With HSE06-D3(BJ)//r2SCAN+rVV10, we obtain for the reaction (O)2AlMe* + H2O → (O)2Al(OH)* + CH4 (co-reactant's ligand exchange; following O-H* + AlMe3 → O-AlMe2* + CH4 and then O-H* + O-AlMe2* → (O)2AlMe* + CH4; the grafted Al is bonded to one Al, two O and one OH of the surface) on hydroxylated α-Al2O3 substrate, (0001) face, bridging OH site density 15.3 nm⁻² (1.37 nm² simulation cell) (remark: not checked against measurements) an adsorption energy prior to reaction, negative for binding of -0.65 eV, a reaction energy ΔE, separated reactants → separated products of -0.87 eV, a ΔE_rxn from the separated reactants to the separated products, at the most favourable site found of -1.31 eV, a reaction energy from separated reactants to adsorbed products, before desorption of -1.05 eV and a desorption energy of the gaseous product of 0.18 eV. With rev-vdW-DF2//r2SCAN+rVV10, we obtain for the etch step (*O)3Si(CF3) + HF(g) → (*O)2SiF(CF3) + *OH (HF breaking the Si-O back bond) on α-cristobalite SiO2 cut along the (101) plane and hydroxylated to 4.9 Q³ Si–OH groups per nm² (lateral cell size: 1.63 nm²) (remark: not checked against measurements) a pre-reaction adsorption energy (negative = favorable) of -0.46 eV, a reaction energy from separated reactants to product of -0.33 eV and a reaction energy ΔE at the best site identified (product minus isolated reactants) of -0.39 eV. Calculations on W_3 on unpassivated Si(100) p(2×2) (buckled-dimer reconstruction) (most stable configuration found, no reaction with the surface) with DFT (PBEsol) (remark: the same calculation in r2SCAN+rVV10 missed its lab check; may include a change of the surface itself; an atom lies within the surface; rests on an intact structure that is metastable against reacting with the surface; a cluster reacted with the surface in this method; the flat form isn't level) yield a reaction energy for cluster(N) → cluster(N−1) + isolated adatom, all adsorbed of 1.17 eV. Calculations on the gas-phase reaction Al(CH3)ClF → AlF + CH3Cl with r2SCAN+rVV10//PBE0-D3(BJ) (remark: not checked against measurements) yield a ΔH_rxn at 298 K of 308.0 kJ/mol. Calculations on slip by 1/6[11-2] on the (111) plane in ZnTe (zinc telluride) [F-43m, no. 216] (glide set, 2% biaxial compressive strain in the slip plane) with DFT (r2SCAN) yield a Burgers vector magnitude of the slip of 2.446 angstrom. With one-shot HSE06 on r2SCAN+rVV10 orbitals and geometries, we obtain for a t-HfO2 (101) slab in vacuum (P42/nmc, 8 cation layers) (indexed with a = 3.6 Å, b = 3.6 Å, c = 5.2 Å, 4 × (O → 2 F) per 45 Å² surface cell on each side) (remark: not checked against measurements; it may have no barrier to the lower form; only metastable) an E_surf (mean of both faces, relative to the crystal and free HF and H2O at 0 K) of -0.82 J/m^2, an energy with respect to the bulk monoclinic (P21/c) phase and isolated HF and H2O molecules at 0 K of 13.1 meV per cation, an energy of the exchange reaction between the bare film and HF, evolving H2O, per O replaced by 2 F (negative if exothermic) of -1.407 eV and an ionization energy shift with respect to the bare film (referenced to the bulk band edge, average of both faces) of 0.54 eV. With r2SCAN on HSE06 geometries, we obtain for a Va_O-Va_Zn pair in wurtzite zinc oxide [P63mc, no. 186] (charge +2, spin 1, about Cs symmetry, nucleus: O with 4 Zn at 1.95 to 1.98 Å, 3.04 Å from the atom with the most spin, mean of 2 alike, the lower in isotropic coupling's size of 2 such) (remark: in a test radical the isotropic part was over 25% off the all-electron value) a Fermi contact hyperfine coupling a_iso of ¹⁷O of -2.02 MHz and an anisotropic part b of the ¹⁷O hyperfine interaction (A∥ = a_iso + 2b) of -3.32 MHz. Calculations on the aqueous cleavage of the Si-N bond of Si(NH2)3-NHSiH3 (a cluster model of silicon nitride) by H2O2 (keeping its O-O bond) (1 M etchant, 3 more waters treated explicitly, associative channel) with ωB97M-V/SMD//B3LYP-D4 (remark: this method missed its lab check) yield a reactant-complex free energy at 25 °C, referenced to the free reactants of 17.6 kJ/mol, an activation free energy from the separated reactants to the first transition state (Si–O bond formation) at 25 °C of 54.5 kJ/mol, a ΔG of the first intermediate (adduct) vs. separated reactants at 25 °C of -4.6 kJ/mol, a G_rel of the 2nd TS (H transfer, 25 °C, reference: reactants at infinite separation) of 44.1 kJ/mol, a Gibbs free energy of the second intermediate (adduct) relative to the separated reactants at 25 °C of 31.9 kJ/mol and a G(TS3, Si-N breaking) − ΣG(isolated reactants) at 25 °C of 40.0 kJ/mol. With PW6B95-D3(BJ)//ωB97X-D3(BJ), we obtain for the product complex of the gas-phase reaction Si(CH3)2(N(CH3)2)2 + Si(NH2)(OSiH3)3 → Si(CH3)2(N(CH3)2)(NHSi(OSiH3)3) + HN(CH3)2 (singlet; second reactant: a molecular model of an amino group on oxide; surface modeled: silicon oxynitride) (remark: not checked against measurements) a ΔH_298 with respect to the isolated reactants of -63.6 kJ/mol. Calculations on gaseous SnF4(C2H4) (name: (ethylene)tetrafluorotin) with ωB97M-V//ωB97X-D3(BJ) (remark: not checked against measurements) yield a first vertical ionization energy of 11.84 eV, an adiabatic ionization energy (cation is a weakly bound complex of fragments) of 10.21 eV, an EA (vertical) of 0.88 eV, an adiabatic electron affinity of 2.13 eV and a VDE (anion) of 3.71 eV. Calculations on the reaction SiF4(g) → SiF3* + F* (dissociative adsorption; SiF3 goes to the C atom and F to the Si atom) at an atom of a step's edge and a top atom bonded to it (bare Si and bare C) on otherwise H-passivated 4H-SiC(000-1) surface with bilayer-high steps (2.62 nm² simulation cell) with r2SCAN+rVV10 yield a ΔE_ZPE of the product state, referenced to the separated reactants of 0.05 eV. With LAK on r2SCAN geometries, we obtain for an O atom (bonded to 2 Ga and 1 Zn; 2.72 Å from the defect) at interstitial H (charge -1; as a hydroxyl; nearest metals Zn at 2.4 Å, Zn at 2.5 Å, Ga at 2.5 Å, Ga at 2.8 Å and In at 3.2 Å) in non-crystalline In–Ga–Zn oxide with [In]:[Ga]:[Zn] = 1:1:4 (remark: such values missed their lab check; a learned potential made the glass; it may ionize in a larger cell; metals trap two of the electrons, and in HSE06 such forms are almost never as stable as charge +1; includes a lasting rearrangement of the glass) a nuclear quadrupole coupling constant C_Q of ¹⁷O of 5.29 MHz. Calculations on ion-pair production in the gas phase (e + TiCl4 → TiCl3⁺ + Cl⁻ + e) with ωB97M-V//ωB97X-D3(BJ) (remark: not checked against measurements) yield a thermochemical reaction threshold ΔE(0 K) of 9.20 eV. With hybrid DFT (HSE06), we obtain for Sr-Sn co-doped wurtzite GaN with 12.5% Sr and 12.5% Sn on the cation sites (zero stress, single Ga36Sr6Sn6N48 SQS, monodomain state) (remark: not checked against measurements) a piezoelectric tensor component e33 of 0.77 C/m2, a piezoelectric tensor component e31 of -0.39 C/m2, a piezoelectric tensor component e15 of -0.30 C/m2 and a clamped-film piezoelectric coefficient e31,f of -0.65 C/m2. With r2SCAN+rVV10 on rescaled PBEsol geometries, we obtain for the (4 3 0) facet of NiAl (nickel monoaluminide) [Pm-3m, no. 221] (unreconstructed, vicinal to (110), most stable step-edge termination (PBEsol, mid-range chemical potentials), lowest-coordinated atom 8-fold Al, excess of 0.5 Al atoms per period relative to bulk plus terraces) (remark: not checked against measurements) a workfunction of 4.65 eV. As measured, NiAl (CsCl structure (B2), Pm-3m) has a work function of 4.81 eV ((110) face, photoemission low-energy cutoff). Calculations on Zr_Ga in ZnInGaO4 (indium gallium zinc oxide) [R3m, no. 160] (modeled as ordered, net charge +1 per defect, ignoring phonon scattering by free carriers, mean over all directions) with HSE06 (partly with r2SCAN force constants) + T-matrix and Boltzmann transport (remark: the same calculation in r2SCAN missed its lab check on dopants that give free carriers; the defect's scattering is probably a little low; the real, disordered material conducts heat much less well) yield a lattice contribution to the thermal conductivity at 300 K with 1 × 10¹⁷ defects per cm³ of 25.4 W/m-K, a phononic thermal conductivity at 300 K with 1 × 10¹⁸ defects per cubic centimeter of 25.4 W/m-K, a phonon thermal conductivity at 300 K and a defect density of 1 × 10¹⁹ cm⁻³ of 25.3 W/m-K, a lattice thermal conductivity κL (300 K, 1e20 defects/cm³) of 24.1 W/m-K and a phonon thermal conductivity at 300 K and a defect density of 1 × 10²¹ cm⁻³ of 18.7 W/m-K. Calculations on the gas-phase dissociative electron attachment e⁻ + ScCl2(OiPr) → ScCl(OiPr) + Cl⁻ with ωB97M-V//ωB97X-D3(BJ) (remark: not checked against measurements) yield a thermochemical reaction threshold ΔE(0 K) of 1.65 eV. With r2SCAN+rVV10, we obtain for B1 MgO with 4 substitutional Be on the Mg sublattice per 16-formula-unit supercell ((001)-oriented film, 0% biaxial epitaxial strain, one SQS supercell, P1 symmetry, apc ≤ bpc) (remark: not checked against measurements) a cell parameter a of 4.143 angstrom, a unit-cell edge length b of 4.151 angstrom, a lattice constant c of 4.178 angstrom, a volume per formula unit of 17.94 Å³ and a maximum angular distortion of the unit cell from 90° of 1.5 deg. Calculations on the thermal ALD cycle Co(CO)3(NO) → purge → SiCl4 → purge → H2 → purge for CoSi on the Co/Si-terminated (100) surface of CoSi (doses: 10 Pa for 2 s then 100 Pa for 10 s then 100 Pa for 10 s, with 5 s purges) with a mean-field microkinetic model on RPBE//rev-vdW-DF2 (worse than guessing on published processes) (remark: this model missed its lab check; growth from the precursor alone may be false; the model has no sink for the precursor's carbon, so any that stays limits growth; saturation is unsure, as dense layers rebuild the surface; no growth of CoSi, with solid SiO2 favoured; that may be false, as this functional puts deposition too far uphill; not yet steady) yield a net Co loading per cycle at T = 100 °C of 0.034 atoms/nm² and a net Si loading per cycle at T = 100 °C of 0.00 atoms/nm². With harmonic transition-state theory on RPBE//rev-vdW-DF2, we obtain for CH3CH2CH3(a) → CH3CH2CH2(a) + H(a) on TiN(100)-N/Ti (remark: the reactant is unbound in this method, so this means little) a log₁₀ of the forward rate constant kf (s⁻¹) at 200 °C of -5.6, a log₁₀ of the forward rate constant kf (s⁻¹) at 300 °C of -2.6 and a log₁₀ of the forward rate constant kf (s⁻¹) at 400 °C of -0.5. With scalar-relativistic PBE0, we obtain for an isolated neutral Ga–Ir atom pair (for the lowest-energy unrestricted determinant found) (remark: unlike r2SCAN's) a 2M_S at R = 1.6 Å of 0.00. With rev-vdW-DF2//r2SCAN+rVV10, we obtain for the reaction Sn* + F* + Hacac(g) → Sn(acac)* + HF(g) at a top Sn atom (originally bonded to 5 O and 1 F) on fluorinated (110) surface of rutile SnO2 bearing 9.3 F atoms per nm² (in-plane supercell area: 1.29 nm2) (remark: not checked against measurements; sensitive to the slab's thickness) an energy of reaction for ligand uptake of 0.17 eV. With HSE06 + Boltzmann transport with a constant mean free path, we obtain for C15 YPt2 (DFT-r2SCAN optimised crystal structure) (remark: the same calculation in r2SCAN missed its lab check) an apparent charge-carrier density from the modulus of the mean Hall constant at 295 K of 2.25 ×10²² cm⁻³ and a Hall mobility at 295 K divided by the mean free path in nm of 1.63 cm2/V·s. Calculations on Al_In defect in a free-standing InSe monolayer with hybrid DFT (HSE06) (remark: a lower bound, as the guest's own compounds aren't counted; not checked against measurements) yield a formation energy of the neutral defect under In-rich conditions, with μ_Al referenced to fcc Al of -0.44 eV and a formation energy of the neutral defect under Se-rich conditions, with μ_Al referenced to fcc Al of -1.74 eV.